| compound | space group | system | functional | remark | result | expt. |
|---|---|---|---|---|---|---|
| ordered HfS1.5Se0.5 | P2_1/m, #11 | neutral S vacancy (site 2 of 3), 24-atom simulation cell | r2SCAN+D3(BJ) | - | mean outward shift of the defect site's first shell of neighbours 0.076 Å; largest shift of a host atom 0.090 Å | - |
| Co3Ga2Al | P4/mmm, #123 | - | PET-OMat-S (machine-learned potential) | - | elastic constant C44 114.3 GPa; Poisson's ratio (Hill average) 0.317; longitudinal speed of sound in a polycrystal 5.779 km/s; transverse speed of sound in a polycrystal 2.991 km/s; elastic Debye temperature 437.4 K | - |
| polar orthorhombic ZrO2 | - | Sn replacing Zr, 1 of 8 replaced | HSE06 | - | lattice constant a 5.310 Å; lattice constant b 5.049 Å; lattice constant c 5.092 Å; mean distance from the doped site to its 7 nearest neighbours 2.165 Å; change in volume per atom 0.767 % | - |
| SrLa7 (010) | Immm, #71 | 11.4 Å slab | HSE06 | - | calculated band gap 0.00 eV | - |
| Ge2Si5C5 | P3m1 | neutral Ge vacancy (3-fold site), 48-atom cell, from the pure elements | r2SCAN+SOC | doubtful: it includes the strain energy of another functional's geometry | defect formation energy 5.61 eV | - |
| Hf5Sn3 | P63/mcm | - | r2SCAN | - | lattice constant a 8.403 Å; lattice constant c 5.712 Å | a = 8.36, c = 5.71 Å (D8_8) |
| SrAu2SiSe4 | I222, #23 | - | PBEsol | - | bulk modulus 32 GPa | - |
| CdO | Pm-3n, #223 | neutral Cd vacancy, 24-atom simulation cell | HSE06 | - | calculated widest gap near the Fermi level 0.824 eV; calculated gap between filled and empty levels 0.391 eV; net spin moment of the cell 2 μB; largest spin moment on one atom 0.349 μB | undoped CdO (Fm-3m): optical gap = 2.3 eV (direct) |
| TaV5N10 | Cm, #8 | - | r2SCAN | doubtful: the cell and its end members may not have kept one structure | energy of mixing from Ta3N5 and V3N5 in the Cmcm structure 28.18 meV/atom | - |
| LaNi3Zn2 | - | thin film exposing the (110) face, around 12 Å in thickness, indices relative to the ordered structure's axes, outermost Ni exchanged for Co | HSE12 | - | calculated band gap 0.00 eV | - |
| Cs2VCl4Br2 (101) | I4/mmm, #139 | 11.9 Å slab | HSE06 | - | largest spin moment on one atom 1.009 μB | - |
| MoSi7C8 | I-4m2 | neutral C vacancy (next to 1 Mo and 3 Si), 32-atom cell, from the pure elements | PET-OMat-S (machine-learned potential) | - | defect formation energy 1.31 eV | - |
| Na2SnF6 | P-31m, #162 | Hg replacing Na, 1 of 6 replaced | r2SCAN | - | lattice constant a 5.566 Å; lattice constant c 4.769 Å; mean distance from the doped site to its 6 nearest neighbours 2.500 Å; change in volume per atom 5.697 % | - |
| RhCuAl2 | Cmme, #67 | - | HSE12s | - | density of states within about 0.4 eV of the Fermi level 0.081 states/eV per atom | - |
| wurtzite ZnTe | - | Hf replacing Zn, 1 of 18 replaced | M05 | - | calculated widest gap near the Fermi level 1.608 eV; calculated gap between filled and empty levels 1.351 eV; net spin moment of the cell 2 μB; largest spin moment on one atom 0.957 μB | ZnTe (P63mc): band gap = 2.3 eV (nanostructure, micro-photoluminescence of single nanowires at room temperature) |
| CuC4N3 | Ima2 | - | rev-vdW-DF2 | - | mean electron mass 2.12 electron masses | - |